crystal	space group	case	theory	remark	result	lab value
Li2BiNbO6	R3	+1% uniaxial strain along [0001]	GGA-PBEsol	-	energy relative to the unstrained cell 0.513 meV/atom; uniaxial stress, positive in tension 1.781 GPa	-
LiRu$_3$Si$_2$	P6/mmm, hexagonal	-	GGA-PBEsol	-	density 6.584 g/cm³; mean distance to the nearest neighbour 2.529 Å; lattice constant a 5.364 Å; lattice constant c 3.707 Å; mean distance from the Li site to its 20 nearest neighbours 3.256 Å	-
NiW$_3$	Fm$\bar{3}$m, cubic	at the lattice parameters of TaW$_3$	GGA-PBEsol	-	mean distance to the nearest neighbour 2.754 Å; mean distance from the Ni site to its 8 nearest neighbours 2.754 Å	-
ordered Si$_{0.5}$Ge$_{0.5}$	R$\bar{3}$m, rhombohedral	+3% (10$\bar{1}$0) biaxial strain	DFT-LDA	-	volume 21.8 Å³/atom	-
SnSi$_6$Ge$_7$	R3, rhombohedral	ε$_{biax}$ = +1.6% in the (0001) plane, all other strains zero	GFN1-xTB (tight binding)	-	electron effective mass 0.34 m_e	-
InAl2PAs2	Imm2	-	SCAN	doubtful: it includes the strain energy of another functional's geometry	formation energy -0.53 eV/atom	-
HfSSe	P3m1, trigonal	-1.2% (0001) biaxial strain	rev-vdW-DF2	-	calculated smallest direct gap 1.554 eV	-
ordered Ba$_{0.5}$Sr$_{0.5}$HfO$_3$	Pmm2, orthorhombic	+1% (100) biaxial strain	GGA-PBE	doubtful	hole mass (harmonic mean over directions) 1.295 m_e	-
AgZn	P$\bar{6}$m2, hexagonal	-	MACE-MPA-0 (machine-learned potential)	-	volume 16.5 Å³/atom	AgZn (Pm-3m): volume = 15.72 Å³/atom (diffraction)
NbN	P6$_3$mc, hexagonal	-	SevenNet-l3i5 (machine-learned potential)	-	energy relative to the P63/mmc (form 1) structure 175.2 meV/atom	-
In2SbP	P-4m2	-	PET-OMAD-S (machine-learned potential)	-	bulk modulus 51 GPa	-
AlInO$_3$	R3c, rhombohedral	uniaxially strained by -3% along [11$\bar{2}$0]	DFT-LDA	-	calculated band gap 2.62 eV	-